Computed values

1. silicon diselenide [P2₁/c, #14], substitutional Re impurity at the Si site (site 2 of 2), 1 out of 8: DFT (LDA) calculated HOMO-LUMO gap 0.175 eV
2. Co₃AlSi₅ [C2/c, #15], (110) slab, film thickness 9.7 Å: DFT (LDA) work function Φ 4.8 eV
3. YGaGe [P3m1, #156], neutral Ga antisite on the Ge site, 24-atom cell, chemical potentials of the pure elements: DFT-HSE06 (remark: doubtful: it includes the strain energy of another functional's geometry) defect formation energy -0.2 eV
4. MgGaSnN3 [Cc], neutral Sn vacancy, 36-atom cell: r²SCANh calculated HOMO-LUMO gap 0.965 eV, total spin magnetic moment of the cell 4 μ_B, largest local spin magnetic moment μ_spin 0.702 μ_B
5. barium iron tantalate [Fm-3m, #225], neutral Ta vacancy, 40-atom cell, chemical potentials of the pure elements: DFT-PBEsol (remark: not the ground state) defect formation energy 9.4 eV
6. FrRbMnF₆ [F-43m, #216], (110) slab, film thickness 9.4 Å: HISS largest local spin magnetic moment μ_spin 2.680 μ_B
7. Ni₂AuCu [I-4m2, #119], (100) slab, film thickness 7.3 Å: DFT-HSE06 (remark: doubtful: it includes the strain energy of another functional's geometry) surface energy σ 1.0 J/m^2
8. ordered In₀.₅Ga₀.₅N [Cc, #9], neutral In vacancy (site 1 of 2), periodic cell with 32 atoms: r²SCANh calculated width of the largest electronic gap close to E_F 0.781 eV, calculated HOMO-LUMO gap 0.781 eV, total spin magnetic moment of the cell 3 μ_B, largest local spin magnetic moment μ_spin 0.708 μ_B [lab value: In0.5Ga0.5N (alloy, wurtzite, P63mc): band gap = 1.75 eV (film, 295 K, optical absorption)]